Calculated properties

r2SCAN+U gives barium cobalt orthosilicate (P6_3, no. 173) a density of 4.53 g/cm³ and an energy above competing phases of 8 meV/atom.
When CrO3 (Ama2) is measured, the cohesive energy is 1733.6 kJ/mol (298.15 K, atomisation enthalpy at 298 K). When CrO3 (orthorhombic, Ama2) is measured, the density is 2.81 g/cm³. r2SCAN+rVV10 gives chromium(VI) oxide (P-1, no. 2) a density of 3.29 g/cm³, an energy above competing phases of 166 meV/atom and a cohesive energy of 4.61 eV/atom.
r2SCAN+rVV10 gives F3Li3O3W (I4/mmm, no. 139) a density of 5.37 g/cm³, an energy above competing phases of 51 meV/atom and a cohesive energy of 5.25 eV/atom.
derived from diffusion Monte Carlo on cohesion (with LDA's fixed nodes, against r2SCAN+rVV10) predicts that BaCa2Sb2 (P-3m1, no. 164) has a lowering of the cohesive energy by diffusion Monte Carlo of 0.33 eV per atom.
HSE predicts that antifluorite sodium selenide has a calculated band gap of 3.00 eV.
r2SCAN+rVV10 predicts that caesium sulfide (Pnma, no. 62) has a calculated least direct gap of 2.85 eV.
PBE+U gives CrO(OH) (R3m) a calculated least direct gap of 2.76 eV.
r²SCAN gives BeGdPt2Si (I4mm, no. 107) a net magnetic moment of 0.00 μB per atom.
r2SCAN+rVV10 gives Ba2Sn (Pnma) a volume of 43.2 Å³ per atom.
r²SCAN predicts that As2Li4Se3 (P2/c, no. 13) has a density of 3.52 g/cm³, an energy above competing phases of 33 meV/atom and a cohesive energy of 3.13 eV/atom.
r²SCAN predicts that lithium orthothiophosphate (R3c, no. 161) has a density of 1.92 g/cm³, an energy above competing phases of 41 meV/atom and a cohesive energy of 3.53 eV/atom.
r²SCAN predicts that Be2MnNi2 (P4/mmm, no. 123) has a formation energy of -0.34 eV per atom.
DD-r2SCANH with spin-orbit coupling gives Cs2Ca2BrCl5 (I422) a calculated band gap of 8.21 eV.
HSE predicts that AsCu2P3 (P-1, no. 2) has a calculated least direct gap of 1.48 eV.
GGA-PBE gives ZrFeSi3 (Cmmm) a volume of 15.3 Å³ per atom.
r2SCAN+U predicts that Cl6K2MnPd (I4/m, no. 87) has a net magnetic moment of 0.00 μB per atom.
r²SCAN gives Cl4Cu3Li (C2, no. 5) a net magnetic moment of 0.00 μB per atom.
Experimentally, NaMnO2 (C2/m) has a volume of 10.70 Å³/atom (diffraction). r2SCAN+U predicts that sodium manganese dioxide (Cm, no. 8) has a volume of 10.9 Å³ per atom.
r²SCAN gives DyLi3S3 (R-3, no. 148) (remark: 4f moments left out) a net magnetic moment of 0.00 μB per atom.
r²SCAN predicts that CaSnP2 (I-42d) has a net magnetic moment of 0.00 μB per atom.
GGA-PBE gives B2HO2 (I-42d, no. 122) a calculated band gap of 5.06 eV.
GGA-PBE gives Ce2Mn2Fe15 (R-3m) a net magnetic moment of 1.43 μB per atom.
HSEsol predicts that Cd2GaLiS4 (I-4, no. 82) has a net magnetic moment of 0.00 μB per atom.
LDA gives Ni2Te (R-3m) a formation energy of -0.15 eV per atom.
As measured, CrO2 (P42/mnm) has a saturation moment per atom of 0.677 μB (0 K). r²SCAN gives rutile chromium dioxide (P4_2/mnm, no. 136) a net magnetic moment of 0.67 μB per atom.
r²SCAN predicts that La9Ni2Te8 (C2/m, no. 12) (spin polarization neglected) has a density of 6.55 g/cm³, a cohesive energy of 4.87 eV/atom and a states at Fermi level of 0.64 per eV per atom.
r²SCAN predicts that Co8Ge3Mn5 (R-3m, no. 166) has a volume of 11.5 Å³ per atom.
Experiment gives K2MnO6Se2 (R-3m) a volume of 15.45 Å³/atom (diffraction). GGA-PBE predicts that buetschliite-type K2MnO6Se2 has a volume of 16.1 Å³ per atom.
r2SCAN+rVV10 gives O6P2Pb (P-1, no. 2) a formation energy of -2.18 eV per atom.
r²SCAN predicts that Cr2GaNaO8 (C2/m, no. 12) has a density of 3.43 g/cm³, an energy above competing phases of -32 meV/atom and a cohesive energy of 4.73 eV/atom.
r²SCAN predicts that Cs2MnBr5 (P4/mmm) has a net magnetic moment of 0.00 μB per atom.
r²SCAN predicts that ReBe22 (Fd-3m) has a net magnetic moment of 0.00 μB per atom.